Calculated properties

When BaCuScS3 (space group Cmcm) is calculated with HSE06 hybrid DFT, the computed band gap Eg is 1.77 eV. In the lab, BaCuScS3 (Cmcm) shows a band gap of 2.06 eV (powder, diffuse reflection spectroscopy).
We ran HSE06 hybrid DFT on LiAgO2 (space group C2/m, monoclinic) and found that its Heyd–Scuseria–Ernzerhof (HSE06) bulk modulus B is 77 GPa, its shear modulus calculated with the HSE06 hybrid functional is 31 GPa and its elastic modulus E at the HSE06 level is 82 GPa.
When Bi2Th3O7Se2 (space group R-3m, rhombohedral) is calculated with r²SCAN+rVV10, the V/N is 17.8 A^3/atom.
We ran HSE06 hybrid DFT on CsRbZrF6 (space group F-43m, cubic) and found that its computed band gap Eg is 9.40 eV.
We ran r2SCAN meta-GGA on BeAl2S4 (space group Pnma, orthorhombic) and found that its ion-clamped dielectric constant (r²SCAN) is 4.67.
We ran r2SCAN meta-GGA on ScNbGe (space group P-62m, hexagonal) and found that its magnetization M is 0.00 Bohr magnetons per atom.
We ran r2SCAN meta-GGA on 2H-CuAlO2 (space group P63/mmc, hexagonal) and found that its computed band gap Eg is 2.26 eV.
When double perovskite LiBa2ReO6 (space group Fm-3m) is calculated with DFT (PBE), the E_form is -2.37 eV atom⁻¹.
When AuCu3-type ScGa3 is calculated with the RPA on formation and cohesion (on PBEsol's orbitals), the RPA energy of formation ΔEf is -0.50 eV atom⁻¹ and the cohesive energy in the random-phase approximation is 3.40 eV atom⁻¹.
We ran r²SCAN+rVV10 on BaSr4In2Bi (space group I4/mcm, tetragonal) and found that its magnetization M is 0.08 Bohr magnetons per atom.
We ran LAK on BaFe2Se2S2 (space group C2/m) and found that its computed difference between the direct and fundamental band gaps (LAK) is 0.28 eV.
We ran r2SCAN meta-GGA on Sr2EuSnS4 (space group P4/mmm, tetragonal) and found that its E_form is -1.94 eV atom⁻¹.